First-principles data

At the r2SCAN+D4 level, GeSe2S8O18F6 [P-1] shows a crystal density of 2.72 g/cm^3 and a formation energy with respect to competing phases of -5 meV atom⁻¹.
According to r2SCAN, Nb2In11S4 [P-3m1] has a cell volume per atom of 24.1 Å³ per atom.
According to Boltzmann equation in PET-MAD, on a structure that the potential relaxed and DFT didn't, SrLaCuHgO4 [P2/m, no. 10] (temperature: 300, grain: 50) has an orientationally averaged lattice thermal conductivity κ_lat with grain-boundary scattering (d = 50 nm, T = 300 K, ML potential, BTE) of 3.52 W/(m K).
According to r2SCAN+rVV10 with the gap of G₀W₀@r2SCAN, with independent particles, Rb2In2TeS3 [C2/c, no. 15] (gap: G0W0, wavelength: 193, period: 100, width: 30, height: 150) has a n_film(193 nm) of 2.38 and a film extinction coefficient at 193 nm of 1.16.
According to r2SCAN, antiperovskite Lu3InN [Pm-3m] has a cell volume per atom of 20.2 Å³ per atom. In the lab, Lu3InN (Pm-3m) shows a volume of 20.39 Å³/atom (diffraction).
According to r2SCAN, TiRhBi [F-43m, no. 216] (temperature: 600, carriers: electrons, doping: 19) has a longitudinal modulus CL as entered in AMSET of 199 GPa.
According to r2SCAN+rVV10, PbSn3Se4 [R3m, no. 160] has a net spin moment of 0.00 Bohr magnetons per atom.
According to PBEsol, Fe3Cu [Fm-3m, no. 225] has a lowest principal resistivity ρ_min at 300 K (phonon scattering only) of 9.47 μΩ·cm, a mean spin polarisation of the phonon-limited current of 79 %, a magnitude of the mean phonon-limited current spin polarization of 79 % and a maximum spin polarization of the phonon-limited current over all directions of 79 %.